Within HSE06, a sheet of SiAs is found to have a theoretical electronic band gap of 2.27 eV.

Within HSE06@PBE, the (100) facet of orthorhombic Al3P2As (Pmn2_1) (3.9 Å thin film) is found to have a theoretical electronic band gap of 2.94 eV.

Within PBE, the (11-20) surface of In3PAsSb (P3m1) (8.9 Å film) is found to have a theoretical electronic band gap of 0.82 eV.

tetragonal SrHfO3 (I4/mcm) was studied in PBE0@PBE, where its theoretical electronic band gap equals 6.66 eV. Experimentally, SrHfO3 (cubic perovskite, Pm-3m) has a band gap of 6.1 eV.

The (11-20) facet of wurtzite InN (P6_3mc) (7.2 Å thin film) was studied in B3LYP, where its theoretical electronic band gap equals 1.55 eV. When bulk InN (wurtzite, P63mc) is measured, the band gap is 0.7 eV (298 K, approximate).

orthorhombic Hf3SnO8 (Fmm2) was studied in HSE06 (remark: doubtful: the cell's symmetry or starting geometry may have kept it from a lower structure), where its theoretical electronic band gap equals 5.45 eV.

A 2D sheet of Sn2SeS3 was studied in PBE0@PBE, where its theoretical electronic band gap equals 2.66 eV.

The (100) surface of CaNiGeH (P4/nmm) (3.9 Å film) was studied in PBE, where its theoretical electronic band gap equals 0.00 eV.

tetragonal ZnCdGe2P4 (I-4) was studied in r²SCAN, where its theoretical electronic band gap equals 1.34 eV.

Within revPBE+D3, orthorhombic CaCdS2O8 (Amm2) is found to have a theoretical electronic band gap of 3.67 eV.

The (100) facet of tetragonal AuPS4 (I-4) (16.4 Å thin film) was studied in r²SCAN, where its theoretical electronic band gap equals 0.35 eV.

Within HSE06+D3(BJ), orthorhombic Ca3NAs (Pnma) is found to have a theoretical electronic band gap of 1.69 eV.

Within PBE, trigonal AuPdSn2 (P-3m1) is found to have a theoretical electronic band gap of 0.00 eV.

Within LDA, a 2D sheet of 3R-WS2 (R3m) (layer count 3) is found to have a theoretical electronic band gap of 1.07 eV. When WS2 (R3m) is measured, the band gap is 2.38 eV (nanostructure, 1 layer, 295 K, scanning tunnelling spectroscopy).

The (10-10) facet of hexagonal ZnTe (P6_3mc) (3.7 Å thin film) was studied in HSE06@PBE, where its theoretical electronic band gap equals 2.87 eV. Measurements on bulk ZnTe (zincblende, F-43m) find a band gap of 2.3 eV.

Within HSE03, the (110) facet of tetragonal LaLuN2 (P4/mmm) (12.4 Å thin film) (remark: doubtful: the k-points may have missed a band edge, or a crossing of bands) is found to have a theoretical electronic band gap of 0.17 eV.